Simulation summary

Formula, Symmetry, Case, lab value, Theory, Result
TaV2C2, P21/m, -, -, r²SCAN, density 9.14 g/cm³; cohesive energy 7.10 eV/atom; states at Fermi level 0.524 per eV per atom
cubic V7Ni, No. 200, -, -, r²SCAN, volume 13 Å³ per atom
tetragonal Fe5Pt3, No. 139, -, -, r²SCAN, net moment 2.1 μB per atom
W2Be2C3, P63/mmc, (0001) surface, -, r²SCAN, surface energy 1.4 J/m²
monoclinic TiNbNi2, No. 6, -, -, r²SCAN, energy of formation -0.3 eV per atom
cubic Mn2MoO4, No. 227, -, -, r2SCAN+U, volume 12 Å³ per atom
TaFe2, Fd-3m, -, TaFe2 (P63/mmc): Young's modulus = 282 GPa (nanoindentation), r²SCAN, shear modulus 101 GPa; Young's modulus 258 GPa
rhombohedral Mg11Mn8Fe2Ge8VO40, No. 166, -, -, r2SCAN+U, density 4.70 g/cm³; energy above competing phases 14 meV/atom